Calculated properties

## RhCoIr₂ [C2/m]
SevenNet-l3i5 (machine-learned potential) results
remark: not the ground state
cell volume per atom: 13.7 Å3/atom

## SiO₂ [C2/c]
DFT (PBEsol) results
cell volume per atom: 15.2 Å3/atom
measured: volume = 17.22 Å³/atom (diffraction)